Simulation summary

cubic SnH₄ (tin(IV) hydride) [I4̄3m, #217] | rev-vdW-DF2 (remark: doubtful: two programs disagree under rev-vdW-DF2) | V/N 17.1 Å³/atom
orthorhombic Ca₃LaSe₄ [Cmmm, #65] | PBEsol | V/N 25.8 Å³/atom
C2N2S [Pbca] | r2SCAN+D3(BJ) | V/N 16.9 Å³/atom [experiment: volume = 18.88 Å³/atom (diffraction)]
orthorhombic GeO₂ (germanium(IV) oxide) [Pnma, #62] | r2SCAN | V/N 10.1 Å³/atom [experiment: GeO2 (P42/mnm): volume = 9.26 Å³/atom (diffraction)]